Computed values

When LuScO₃ [P3m1] is calculated with PBE, the volume is 12.3 Å³/atom.

We ran PBE+D3(BJ) on B3 ZnO and found that its shear modulus (Hill average) is 37.79 GPa, its Young's modulus (Hill average) is 103.7 GPa, its elastic constant C11 is 159.5 GPa, its elastic constant C12 is 123.7 GPa and its elastic constant C44 is 61.90 GPa. In the lab, ZnO (hexagonal, P63mc) shows a shear modulus of 45 GPa (293 K, polycrystal average from single-crystal data) and a Young's modulus of 122 GPa (293 K, polycrystal average from single-crystal data).

When Na2LiAlH6 [Fm-3m] (-1% uniaxial strain along [110]) is calculated with r²SCAN (remark: doubtful), the hole mass (harmonic mean over directions) is 0.638 m_e.

When ScNbO₄ [P4̄m2] (P = 4 GPa) is calculated with PBEsol, the computed smallest direct gap is 2.208 eV. Experiment gives ScNbO4 (monoclinic wolframite-type, P2/c) at ambient pressure a band gap of 4.8 eV (powder, UV-vis diffuse reflectance).

When TcN [P6₃/mmc] (+2.4% (0001) biaxial strain) is calculated with PW91, the density of states within about 0.2 eV of the Fermi level is 0.711 states/eV per atom and the mean Fermi velocity is 5.143 10⁵ m/s.

When L12 Pt₃In [Pm3̄m] is calculated with PBEsol, the bulk modulus is 229 GPa.

We ran PBEsol on Sr₂HfZrO₆ [P4/mmm] (P = 5 GPa) (remark: doubtful) and found that its hole mass (harmonic mean over directions) is 1.211 m_e.

When fct PtCo is calculated with PBE (remark: not the ground state), the density of states within about 0.4 eV of the Fermi level is 1.466 states/eV per atom and the largest spin moment on one atom is 1.556 μB. In experiments on it, the ordered moment is 1.7 μB (for Co, on a powder).

When CdI2-type HfSe₂ (+1.5% shear deformation between [112̄0] and [0001]) is calculated with B3PW91 (remark: doubtful: the step to a band edge, which was taken from another method's bands, may not hold here), the computed band gap is 1.42 eV. Experiment gives unstrained HfSe2 (1T octahedral layered, P-3m1) a band gap of 1.13 eV.

We ran RPBE on PbTiO₂Se [P4/mmm] and found that its volume is 17.5 Å³/atom.

We ran GW (G₀W₀@PBE) on 3C-SiC [F4̄3m] (-0.5% (001) biaxial strain) and found that its computed smallest direct gap is 5.593 eV. Measurements on unstrained SiC (3C, F-43m) find a smallest direct gap of 6.0 eV (298 K).

We ran PBE on CaF2-type NiSi₂ (uniaxially strained by +1% along [111]) (remark: without LO-TO splitting) and found that its highest zone-center phonon is 313 cm-1.

We ran PBEsol on CoNiGeSi [Pmc2₁] and found that its lattice constant a is 3.227 Å, its lattice constant b is 5.810 Å, its lattice constant c is 5.219 Å, its density is 7.412 g/cm³, its mean distance to the nearest neighbour is 2.281 Å and its shortest distance from Co to its first shell of neighbours is 2.291 Å.

When wüstite (FeO) (relaxed from I4/mmm) is calculated with CHGNet 0.3.0 (machine-learned potential), the energy relative to the rocksalt structure is 0.00 meV/atom.

When Sn₄S₅Se₃ [Cm] (P = 1 GPa) is calculated with PBE+D3(BJ), the longest distance from Se to its first shell of neighbours is 2.698 Å and the change in volume is -3.132 %.

When BaPbNb₂O₆ [P4/mmm] is calculated with PBEsol, the volume is 13.3 Å³/atom.

We ran PET-OMat-S (machine-learned potential) on MgHg₄Se₅ [I4̄m2] and found that its formation energy is -0.40 eV/atom.

We ran LDA (VWN) on Mn₂PdAu [Fm3̄m] (remark: not the ground state) and found that its magnetic moment is 2.05 μB/atom.

We ran PBE on a 2D sheet of Sb₂SeTe₂ and found that its hole mass (harmonic mean over directions) is 0.625 m_e.

When Pd5PtGe3 [Amm2] is calculated with PBEsol, the computed band gap is 0.00 eV.

We ran PBEsol on γ-Ni and found that its lattice constant a is 3.467 Å. When it is measured, a = 3.52 Å (fcc, 298 K).

We ran PBE on HgZnSTe [R3m] (P = 2 GPa) and found that its change in volume is -3.807 %.

We ran PBE on Pt₂Ni₂GeSi₃ [Pm] (remark: doubtful: it includes the strain energy of another functional's geometry) and found that its formation energy is -0.50 eV/atom.

When AuIn [Pm-3m] is calculated with PET-OMat-S (machine-learned potential), the volume is 21.6 Å³/atom.